DFT results

Within DFT (PBEsol), a neutral Zn-on-Al antisite in ZnCdGaAl3O8 (R3m) (28-atom cell) is found to have a mean outward relaxation of the nearest neighbours around the defect of 0.104 Å and a maximum host-atom displacement Δr$_{max}$ of 0.130 Å.
A (010) slab of Al$_{2}$GaInSb$_{4}$ (Cm) (slab thickness = 11.0 Å) was studied in DFT (PBEsol), where its surface energy γ equals 0.55 J/m2.
Within DFT (PBE), W$_{2}$Si$_{3}$Ge (Amm2) is found to have a cell volume per atom of 14.1 A^3/atom.
Within DFT (PBEsol), ZrHfPb$_{2}$O$_{6}$ (P4/mmm) is found to have a mass density of 9.227 g/cm3, a mean NN distance of 2.228 Å, a lattice parameter a of 5.834 Å, a lattice parameter c of 4.124 Å and a mean Pb–neighbor distance (12 nearest neighbors) of 2.917 Å.
Within DFT (PBEsol), a (110) slab of CoHfSi (F$\bar{4}$3m) (slab thickness = 8.1 Å) is found to have a mean NN distance of 2.351 Å, a separation of the film's two opposite outermost atomic planes of 6.112 Å and a minimum interatomic distance of 2.315 Å.
A (010) slab of In$_{2}$Cu$_{3}$ScO$_{6}$ (C2/m) (slab thickness = 4.9 Å) was studied in hybrid DFT (HSE06), where its calculated minimum direct band gap equals 1.766 eV.
Within PBE+D3(BJ), a two-dimensional crystal of InSbSTe$_{2}$ (R3m) (1-layer slab) is found to have a ΔE$_{f}$ of -0.14 eV per atom.
Experimentally, bulk SnO2 (rutile, P42/mnm) has a band gap of 3.8 eV (powder, UV-vis-NIR diffuse reflectance). The (100) surface of rutile SnO2 (P42/mnm) (7.2 Å film) was studied in revPBE, where its calculated minimum direct band gap equals 1.867 eV.
Within DFT (PBE), a substitutional Si atom in a sheet of C (carbon) (doped with 3.12% silicon) (remark: doubtful) is found to have a valence band maximum below the vacuum level of 4.47 eV.
In the lab, GeS (orthorhombic layered, Pnma) shows an ionisation energy of 5.74 eV (XPS). A two-dimensional crystal of orthorhombic germanium monosulfide (Pnma) (3L) was studied in r²SCAN+rVV10, where its valence band maximum below the vacuum level equals 5.12 eV.
Within SCAN, the (010) surface of Ga3P2As (Imm2) (11.8 Å film) is found to have an E$_{vac}$ − E$_{CBM}$ of 4.14 eV.
Na$_{4}$Br$_{3}$Cl (Pm$\bar{3}$m) was studied in hybrid DFT (HSE06) (remark: doubtful: it includes the strain energy of another functional's geometry), where its alloy formation enthalpy from the Fm$\bar{3}$m parent compounds NaCl and NaBr equals 8.511 meV/atom.